Computed values

* HfPtSi (#216), +1% uniaxial deformation along [001]: PBEsol volume 18.5 Å³/atom; vs measured: unstrained HfPtSi (Pnma): volume = 15.91 Å³/atom (diffraction)
* aluminum(III) oxide (#194): rSCAN volume 9.0 Å³/atom; vs measured: Al2O3 (R-3c): volume = 8.50 Å³/atom (diffraction)
* YInGa2N4 (#156): PBEsol volume 14.0 Å³/atom
* AuGeAs (#5): r²SCAN+D3(BJ)-ATM volume 21.4 Å³/atom
* Rh2ZnB2 (#139): MACE-MPA-0 (machine-learned potential) (remark: doubtful: it relaxed to a cell whose proportions differ from the given one's by over 8%) volume 11.2 Å³/atom
* CaZn3 (#221): PBEsol volume 19.0 Å³/atom
* LuCoIrGe2 (#119), under biaxial strain of +1.5% in the (001) plane: rMS-RPBEl volume 16.4 Å³/atom
* Ba2HgO2Cl2 (C2/m): r2SCAN volume 24.9 Å³/atom
* LiTlZrF6 (#149), under biaxial strain of -1.5% in the (0001) plane: PBEsol volume 16.8 Å³/atom
* Ga4Al2N4SbP (Cm), +1.5% biaxial strain in the (100) plane: PET-OMat-S (machine-learned potential) volume 15.3 Å³/atom
* Sn4Te3S2Se3 (#8): BEEF-vdW (remark: doubtful: it relaxed to a cell whose proportions differ from the given one's by over 8%) volume 30.8 Å³/atom
* Cs2GeF2Cl4 (I4/mmm): PBEsol volume 27.6 Å³/atom